Within mBEEF, hexagonal MgNi2Zn3 [P6/mmm] (constrained to the MgPd2Zn3 lattice) is found to have a net magnetic moment of 0.00 μB/atom.

As measured, PbHfO3 (Pbam) at ambient pressure has a volume of 14.10 Å³/atom (100 K, diffraction). Within DFT-HSE06, rhombohedral lead hafnate [R3m] (under an applied pressure of 10 GPa) is found to have a volume of 13.4 Å³/atom.

Within AM05, D022 VNi3 [I4/mmm] ((001)-plane biaxial strain: +1.5%) (remark: without LO-TO splitting) is found to have a highest zone-center phonon frequency of 305 cm-1.

monoclinic YCuSnSe2S [Cc] was studied in DFT-r2SCAN, where its lowest optical phonon at the zone centre (negative if imaginary) equals 48.56 cm⁻¹, its mean electronic relative permittivity equals 8.821 and its long-wavelength refractive index (mean over directions) equals 2.970.